First-principles data

Ta3Cr7FeAl (P3m1) was studied in SOGGA, where its volume equals 13.0 Å³/atom.
Hf2VS6 (R-3) was studied in PBEsol+SOC, where its density of states within about 0.2 eV of the Fermi level equals 0.493 states/eV per atom, its largest spin moment on one atom equals 1.036 μB and its largest orbital moment on one atom, in size equals 0.013 μB.
Within HSE06, SmMn2Sn2 (I4/mmm) (remark: not the ground state) is found to have a calculated band gap of 0.00 eV.
NiZn2Cu4 (R3m) (with the lattice vectors of NiAg2Cu4) was studied in LDA, where its density of states within about 0.2 eV of the Fermi level equals 0.465 states/eV per atom.
Within r2SCAN, TiAlO3 (Pnma) is found to have a volume of 9.0 Å³/atom.
Within HISS, Au3Ag (Pmm2) is found to have a volume of 17.5 Å³/atom.
Ga5NPAs3 (P1) (P1 ordering, 40% unlike pairs) was studied in PET-OMat-S (machine-learned potential), where its energy of formation equals -0.27 eV/atom.
Ge2H7N3O2 (P-1) was studied in TASK, where its mean electron mass equals 2.69 m_e.
Within r2SCAN, Ta3V3In2 (I4mm) is found to have an elastic constant C33 of 222.4 GPa, an elastic constant C44 of 92.31 GPa, a Poisson's ratio (Hill average) of 0.280, a longitudinal speed of sound in a polycrystal of 4.826 km/s, a transverse speed of sound in a polycrystal of 2.667 km/s and an elastic Debye temperature of 343.4 K.
Within PET-OMat-S (machine-learned potential), Ga2Al2N3P (Cm) (under uniaxial strain of +2% in the [001] direction) is found to have a volume of 13.5 Å³/atom.
FeN (iron mononitride) (I4/mmm) was studied in r2SCAN+SOC, where its net moment equals 0.00 μB/atom.
SrCu (Pm-3m) was studied in r2SCAN, where its energy of formation equals 0.10 eV/atom.
MnFeSi2 (P4/mmm) was studied in PBEsol, where its volume equals 10.4 Å³/atom.
Y2AuPd3 (P4mm) (under uniaxial strain of +1% in the [100] direction) was studied in HSE06, where its energy relative to the unstrained cell equals 0.419 meV/atom and its uniaxial stress, positive in tension equals 0.643 GPa.
ScPd6In2 (P-62m) was studied in PBEsol, where its elastic constant C33 equals 181.2 GPa, its elastic constant C44 equals 32.77 GPa, its Poisson's ratio (Hill average) equals 0.373, its longitudinal speed of sound in a polycrystal equals 4.416 km/s, its transverse speed of sound in a polycrystal equals 1.988 km/s and its elastic Debye temperature equals 263.6 K.
Within r2SCAN, Nb4Ni3Rh5 (Pm) is found to have a mean distance from the Rh site to its 6 nearest neighbours of 2.546 Å.
Within PBEsol+D3(BJ), monoclinic benzene (C6H6) (P2_1/c) (-3% (001) biaxial strain) (remark: doubtful) is found to have a hole mass (harmonic mean over directions) of 2.380 m_e.
Ag2UF8 (I4/mmm) was studied in HSEsol, where its calculated band gap equals 2.86 eV.
Within BEEF-vdW, CuSi (Immm) is found to have a density of states within about 0.2 eV of the Fermi level of 0.258 states/eV per atom and a mean Fermi velocity of 8.399 10⁵ m/s.
Within PET-OMAD-S (machine-learned potential), dhcp aluminium is found to have a volume of 16.2 Å³/atom. In experiments on Al (Fm-3m), the volume is 16.41 Å³/atom (diffraction).
Within PBEsol, CoRuCu10 (Pm) is found to have a density of states within about 0.4 eV of the Fermi level of 0.661 states/eV per atom, a spin polarisation near the Fermi level of -16.95 % and an energy relative to the Cm order of -2.034 meV/atom.
Within PBEsol, B2 CoFe (Pm-3m) is found to have an energy of formation of -0.03 eV/atom.
TiCu2Al (P6_3/mmc) was studied in PET-OMat-S (machine-learned potential), where its elastic constant C44 equals 63.01 GPa, its Poisson's ratio (Hill average) equals 0.272, its longitudinal speed of sound in a polycrystal equals 6.106 km/s, its transverse speed of sound in a polycrystal equals 3.417 km/s and its elastic Debye temperature equals 468.5 K.
ordered AlSe0.5S0.5 (P2/m) was studied in HLE16, where its mean electronic relative permittivity equals 5.087 and its long-wavelength refractive index (mean over directions) equals 2.255.